DD-r2SCANH gives alpha-PbO2-type GeO₂ (under +3.6% shear between [001] and [010]) a computed band gap of 5.28 eV. When unstrained GeO2 (rutile, P42/mnm) is measured, the band gap is 4.68 eV (10 K, optical absorption).
WC gives ordered Ga₀.₂₅In₀.₅Al₀.₂₅N (Cmmm) a computed band gap of 0.72 eV.
HSE06 predicts that RuZr₂Si₂ (Immm) has a computed band gap of 0.00 eV.
HSE06 predicts that ordered K₀.₅Na₀.₅InIBr (P2/m) has a computed band gap of 3.16 eV.
HISS gives ordered ZrTiSi₀.₇₅Ge₀.₂₅ (I4mm) a computed band gap of 0.00 eV.
LDA predicts that Ga3AlAs2Sb2 (R3m) (+1% uniaxial strain along [1-100]) has a computed band gap of 0.00 eV.
GW (G₀W₀@r2SCAN) gives ordered Sc₀.₂₅In₀.₂₅Al₀.₅N (C2/m) (biaxially strained by +1.6% in the (100) plane, cell otherwise fixed) a computed band gap of 3.25 eV.
GW (G₀W₀@PBEsol) gives ordered In₀.₅Al₀.₅Sb (P3m1) (biaxially strained by -2.25% in the (0001) plane, cell otherwise fixed) a computed band gap of 1.05 eV.